crystal  symmetry  system  theory  remark  result  measured
γ-TaNO  -  -  DFT-PBEsol  -  smallest first-neighbour distance of tantalum 1.912 angstrom; largest Ta–ligand distance in the first coordination shell 2.318 angstrom  -
aluminium  -  -  DFT-PBE  -  bulk modulus 79 GPa  bulk modulus = 75 GPa (293 K)
niobium monophosphide  #187  -  optB88-vdW  -  near-Fermi-level density of states (DOS, window half-width ≈ 0.2 eV) 0.278 states/eV per atom; ⟨v<sub>F</sub>⟩ 3.031 10⁵ m/s  -
potassium tantalum oxide  #38  -  GW (G₀W₀@LDA)  -  calculated minimum direct energy gap 4.372 eV  KTaO3 (Pm-3m): smallest direct gap = 4.15 eV (295 K, spectroscopic ellipsometry)
C  Fd-3m  -  DFT-PBEsol  -  ρ 3.563 g/cc; avg. NN distance r<sub>NN</sub> 1.538 angstrom; a-axis lattice constant 3.551 angstrom; average C-site bond length (4 nearest neighbors) 1.538 angstrom  density = 3.5 g/cm³ (diamond, 300 K), a = 3.6 Å (diamond)
2H-molybdenum(IV) telluride  #194  ε_[11-20] = +1%, uniaxial  DFT (LDA)  -  calculated minimum direct energy gap 0.964 eV  unstrained MoTe2 (P63/mmc): smallest direct gap = 1.03 eV (room-temperature photoluminescence)
CdHgZn<sub>2</sub>Te<sub>4</sub>  #160  -  PET-OMAD-S (machine-learned potential)  -  ΔE<sub>f</sub> -0.3 eV/atom  -
SnZnSi<sub>2</sub>O<sub>6</sub>  #15  +0.75% equibiaxial strain in (100)  DFT-r2SCAN  -  a-axis lattice constant 10.80 angstrom; b lattice parameter 9.683 angstrom; c 5.481 angstrom; ρ 4.157 g/cc; avg. NN distance r<sub>NN</sub> 1.708 angstrom; smallest first-neighbour distance of silicon 1.612 angstrom  -
Fe2Co4ZnSi  R-3m  -  DFT-r2SCAN  -  calculated energy band gap 0.0 eV  -
rhenium  #194  ε_[0001] = +2%, uniaxial  DFT-PBE  without LO-TO splitting  highest phonon wavenumber at q = 0 (without LO–TO splitting) 160 cm⁻¹  -
cubic LaTiO3  Pm-3m  +2.4% biaxial strain in the (001) plane  DFT-r2SCAN  -  near-Fermi-level density of states (DOS, window half-width ≈ 0.2 eV) 0.421 states/eV per atom; average in-plane stress (tensile positive) 7.732 GPa  -
Co<sub>21</sub>In<sub>2</sub>B<sub>6</sub>  #225  -  DFT-PBE  -  a-axis lattice constant 10.58 angstrom  a = 10.58 Å (Cr23C6 type (tau))
Mn2Ge2Se3Te  Pm  -2.4% uniaxial strain along [100], other dimensions held  rev-vdW-DF2  -  net spin moment 1.2 μ_B/atom  -
K<sub>2</sub>CdZnBi<sub>2</sub>  #187  -  WC  -  bulk modulus 22 GPa  -
Sr<sub>2</sub>TiSnO<sub>6</sub>  #87  ε_[001] = +3%, uniaxial  DFT-r2SCAN  -  average electron effective mass 0.57 m₀  -
Zr<sub>2</sub>NiZnGe<sub>2</sub>  #71  -  DFT-PBEsol  -  a-axis lattice constant 3.713 angstrom; b lattice parameter 3.830 angstrom; c 13.53 angstrom; ρ 7.796 g/cc; avg. NN distance r<sub>NN</sub> 2.600 angstrom; smallest first-neighbour distance of nickel 2.523 angstrom  -
W<sub>2</sub>Mo<sub>2</sub>S<sub>3</sub>Se<sub>5</sub>  #6  -1.2% equibiaxial strain in (001)  PBE+D3(BJ)  -  m<sub>h</sub>* (harmonic average over directions) 0.934 m₀; strain energy per atom 4.409 meV/atom; average in-plane stress (tensile positive) -3.076 GPa  -
zirconium nitride bromide  #65  under 6 GPa pressure  DFT-PBEsol  -  near-Fermi-level density of states (DOS, window half-width ≈ 0.2 eV) 0.252 states/eV per atom  -
RbNaO<sub>8</sub>I<sub>2</sub>  #166  -  revPBE+D3(BJ)  -  m<sub>h</sub>* (harmonic average over directions) 3.183 m₀  -
Al2O3  Pna21  -1.2% biaxial strain in the (010) plane  rigid-ion Morse (force field)  -  V/N 9 Å3/atom  unstrained Al2O3 (Pna21): volume = 8.97 Å³/atom (diffraction)
HfTiN  Cmmm  -1% uniaxial strain along [010]  PET-OMAD-S (machine-learned potential)  -  V/N 13 Å3/atom  -
NaSrTa<sub>2</sub>O<sub>6</sub>  #65  -2% equibiaxial strain in (001)  DFT (LDA)  -  near-Fermi-level density of states (DOS, window half-width ≈ 0.2 eV) 0.169 states/eV per atom; strain energy per atom 9.272 meV/atom; average in-plane stress (tensile positive) -5.943 GPa  -
PdSnSb2  R3m  -  DFT-PBEsol  -  V/N 31 Å3/atom  -
Zn<sub>5</sub>S<sub>2</sub>Se<sub>2</sub>Te  #160  +1.6% biaxial strain parallel to (0001), zero out-of-plane strain  Stillinger-Weber (force field)  -  strain energy per atom 8.213 meV/atom; average in-plane stress (tensile positive) 3.451 GPa  -